DFT results

formula & space group & system & theory & remark & result & lab value \\
\hline
RuCoNi$_{2}$Si$_{8}$ & P2/m & 2.5 GPa & PBEsol & - & density of states within about 0.4 eV of the Fermi energy 0.283 states/eV per atom & - \\
Cu$_{6}$PbO$_{5}$ & I4mm & - & PBE & doubtful & density of states within about 0.4 eV of the Fermi energy 0.616 states/eV per atom & - \\
W$_{2}$MoSi$_{6}$ & C2/m & -0.75% uniaxial strain parallel to [100] & PBEsol & - & maximum first-shell bond length around silicon 2.626 Å; average transverse strain 0.133 % & - \\
PtRh2Al3 & Cmmm & - & r2SCAN & - & density of states within about 0.2 eV of the Fermi energy 0.247 states/eV per atom & - \\
Al$_{2}$NP & P$\bar{6}$m2 & - & PBE+D3 & - & harmonic mean of the directional hole effective masses 1.277 m_0 & - \\
alpha-cristobalite SiO2 & P43212 & - & PBE & - & volume 15.4 Å³/atom & volume = 14.27 Å³/atom (296 K, diffraction) \\
In$_{6}$P$_{5}$As & C222 & - & PBEsol & - & unit cell dimension a 5.910 Å; length of lattice vector b 17.72 Å; lattice constant c 5.910 Å; theoretical density 4.930 g/cc; mean nearest-neighbor separation 2.551 Å; shortest In–X distance (X in the first shell) 2.545 Å & - \\
P-AuBr & - & +1.6% biaxial strain in (001), no Poisson relaxation & rev-vdW-DF2 & - & E$_{strain}$ 2.200 meV/atom; mean in-plane stress (negative in compression) 0.738 GPa & - \\
VMn$_{2}$O$_{6}$ & Cmce & - & PBE+U & - & unit cell dimension a 5.208 Å; length of lattice vector b 14.70 Å; lattice constant c 4.836 Å & - \\
ordered Ga$_{0.75}$Al$_{0.25}$P$_{0.5}$As$_{0.5}$ & Pm & (001) biaxial strain, ε = +0.8% & LDA & - & volume 21.2 Å³/atom & - \\
ordered In$_{0.5}$Ga$_{0.25}$Al$_{0.25}$N & Cm & +2% uniaxial strain parallel to [100] & PBE & - & unit cell dimension a 12.61 Å; length of lattice vector b 3.348 Å; lattice constant c 5.871 Å; theoretical density 5.832 g/cc; mean nearest-neighbor separation 1.995 Å; shortest Ga–X distance (X in the first shell) 1.935 Å & - \\
Ca$_{3}$P$_{2}$ & P$\bar{3}$m1 & -1% uniaxial strain parallel to [11$\bar{2}$0] & PET-OMat-S (machine-learned potential) & - & volume 26.7 Å³/atom & - \\